## RbKO₂H₂ [P2₁]
HSE results
calculated band gap: 5.55 eV

## α-quartz SiO2 [P3121]
r²SCAN results
calculated band gap: 6.59 eV
expt.: band gap = 8.9 eV (hexagonal, direct)

## WLi₄O₅ [I4]
HSE results
calculated band gap: 4.82 eV
expt.: WLi4O5 (P-1): optical gap = 4.12 eV (powder, absorption onset in UV-Vis diffuse reflectance)

## SnCs₂Ge₃O₉ [P6₃/m]
HSE results
calculated band gap: 4.68 eV

## YPO₄·2H₂O [C2/c]
DD-r2SCANH with spin-orbit coupling results
calculated band gap: 10.02 eV

## LaNaO₂ [R-3m]
HSE results
calculated band gap: 5.41 eV

## AlSiP₃ [Pnma]
DD-r2SCANH results
calculated band gap: 0.88 eV

## GaSe₂ [P2₁/c]
DD-RSH-CAM with spin-orbit coupling results
calculated band gap: 2.15 eV

## LaNiSb [P63/mmc]
DFT-LDA results
calculated band gap: 0.00 eV

## AgIn3As2Se2 [P-4m2]
HSE results
calculated band gap: 0.49 eV

## Rb2Ba2O3 [R-3m]
HSE results
calculated band gap: 1.63 eV

## Sb2TeI [R-3m]
HSE results
remark: without spin-orbit coupling
calculated band gap: 0.00 eV

## rosiaite-type CaSb₂O₆
evGW0 results
calculated band gap: 5.93 eV
expt.: band gap = 3.6 eV (layered structure)

## Cr5B3 [I4/mcm]
r²SCAN results
calculated band gap: 0.00 eV
expt.: band gap = 0 eV (metallic, no gap)

## CuMg2AlSe4 [I-42m]
HSE results
calculated band gap: 2.74 eV

## Zn₂SrN₂ [P-3m1]
r2SCANh results
calculated band gap: 1.60 eV
expt.: band gap = 1.6 eV (powder)

## MoO2 [Pnma]
r2SCAN+U results
calculated band gap: 0.00 eV

## Sn₂La₅O₁₂ [C2/m]
r²SCAN results
calculated band gap: 0.00 eV

## MgBaF₄ [C2/c]
HSE results
calculated band gap: 8.42 eV
expt.: MgBaF4 (Cmc21): optical gap = 9.5 eV (absorption onset from transmission and excitation spectra)

## SnHgAg₂Se₂S₂ [C2]
G0W0 with spin-orbit coupling results
calculated band gap: 0.54 eV

## α-V₂Cu₃O₈ [P-1]
HSE results
calculated band gap: 3.27 eV
expt.: band gap = 2.18 eV (powder, diffuse reflectance)

## corundum (Al₂O₃)
evGW0 results
calculated band gap: 9.97 eV
expt.: band gap = 8.8 eV (α (sapphire))

## SnZn₂SiP₄ [I-4]
HSE results
calculated band gap: 2.03 eV

## NbS3-I [P-1]
r2SCAN+rVV10 results
calculated band gap: 0.47 eV
expt.: band gap = 1.0 eV (photoconduction edge)